compound; space group; case; theory; remark; result; measured
Al₂B₃As₄P; Cm; -; PET-MAD-S 1.6+D3(BJ) (machine-learned potential); -; V/N 16.3 Å3/atom; -
ScIn₂AlN₄; P2/m; -; GGA-PBE; -; conduction-band effective mass 0.15 m₀; -
cristobalite-type BPO₄; I4̄; neutral missing B atom (VB), 30-atom cell, from the pure elements; GGA-PBEsol; -; E_form 11.71 eV; -
Ni₃Fe; I4/mmm; -; SevenNet-0 (machine-learned potential); -; V/N 11.0 Å3/atom; Ni3Fe (Pm-3m): volume 11.14 Å³/atom (diffraction)
In₂GaAlN₄; P3m1; neutral missing Ga atom (VGa), 32-atom cell; GGA-PBE; -; "net spin magnetisation per cell 2.966 Bohr magnetons; highest spin moment of any atom 0.463 Bohr magnetons"; -
Pt₄Ni₃PdSi₈; Pm; -; RPBE; -; E_f -0.53 eV/atom; -
FeTeS (100); Pmn2₁; 7.2 Å film; optB86b-vdW; doubtful: it includes the strain energy of another functional's geometry; surface formation energy 1.27 J/m²; -
Cu (110); -; 5.0 Å film; GGA-PBEsol; -; workfunction 4.57 eV; work function 4.48 eV (single crystal, (110) face, photoelectric yield)